Computed values

* W3MoS6Se2 (space group #156), +1.5% uniaxial strain along [11-20]: GFN1-xTB (tight binding) computed lowest direct bandgap 0.774 eV
* Ga2B2N3As (space group #25), at 6 GPa: rev-vdW-DF2 (remark: doubtful) reciprocal of the direction-averaged inverse hole effective mass 1.108 m_0
* Si3GeSn2 (space group #44), -0.8% uniaxial strain along [001]: GFN1-xTB (tight binding) total energy per atom referenced to zero strain 0.140 meV atom⁻¹, tension-positive uniaxial stress -0.400 GPa
* B5N2P3 (space group #44): DFT (PBE) unit cell dimension a 2.970 Å, unit cell dimension b 14.79 Å, lattice constant c 4.216 Å, crystallographic density Dx 3.138 g/cm^3, mean nearest-neighbour distance 1.720 Å
* W4SeTe7 (space group P3m1): DFT (LDA) (remark: doubtful: it includes the strain energy of another functional's geometry) formation energy per atom -0.14 eV atom⁻¹
* LaFeO3 (space group #74): DFT (PBEsol) computed electronic band gap 0.00 eV
* SnGeO4 (space group #164): r²SCAN+rVV10 crystallographic density Dx 5.885 g/cm^3, mean nearest-neighbour distance 2.013 Å, unit cell dimension a 3.042 Å, lattice constant c 8.992 Å, average distance from the O site to its 3 nearest neighbors 2.013 Å
* akimotoite (MgSiO3): DFT (PBE) mean atomic volume 9.1 Å³/atom [measured: volume 8.75 Å³/atom (diffraction)]
* MnFeCo (space group #107), -1% uniaxial strain along [110]: BLYP (remark: doubtful) density of states within about 0.2 eV of the Fermi energy 1.611 states/eV per atom, average Fermi velocity 2.394 10⁵ m/s, spin polarisation near the Fermi level -30.12 %, maximum site-projected spin moment 1.994 Bohr magnetons, total energy per atom referenced to zero strain 0.411 meV atom⁻¹, tension-positive uniaxial stress -1.170 GPa
* Li2Ti3VO8 (space group P63mc): PBE+U unit cell dimension a 5.948 Å, lattice constant c 9.782 Å
* Ir5Co3Al8 (space group #47): DFT (PBEsol) formation energy per atom -0.83 eV atom⁻¹
* Be3ZnO4 (space group #121), +1.5% biaxial strain in the (001) plane: DFT (PBEsol) out-of-plane strain normal to (001) -1.760 %
* Pb8Cd2S5Te5 (space group Cm), +1% uniaxial strain along [100]: HSE06@PBE computed lowest direct bandgap 1.363 eV
* ScSn3Si4 (space group #221), +1.5% biaxial strain in the (001) plane: PW91 density of states within about 0.2 eV of the Fermi energy 0.617 states/eV per atom
* FeCoPd2 (space group #225), on the lattice of FeCoNi2: DFT (PBEsol) net magnetic moment μ 1.21 μB per atom
* InGaSeTe (space group #187), +1% biaxial strain in the (0001) plane: PET-OMat-S+D3(BJ) (machine-learned potential) mean atomic volume 30.1 Å³/atom